Computed values

Within LDA, K6Yb3P5S20 (space group No. 15) is found to have an a-axis lattice constant of 26.412 Å, a length of lattice vector b of 12.279 Å, a unit-cell parameter c of 24.624 Å and a β of 117.84 °.

In experiments on ScPt3 (Pm-3m), a = 3.958 Å (ordered Cu3Au type). Within revPBE, L12 ScPt3 (space group Pm-3m) is found to have an a-axis lattice constant of 4.025 Å.

Measurements on BeI2 (I41/acd) find a = 12.19, c = 21.325 Å (diffraction). BeI2 (space group I41/acd) was studied in r2SCAN, where its a-axis lattice constant equals 12.711 Å and its unit-cell parameter c equals 21.226 Å.

Experiment gives CeC2 (I4/mmm) a = 3.878, c = 6.488 Å (diffraction). Within BEEF-vdW, tetragonal cerium dicarbide is found to have an a-axis lattice constant of 3.838 Å and a unit-cell parameter c of 6.434 Å.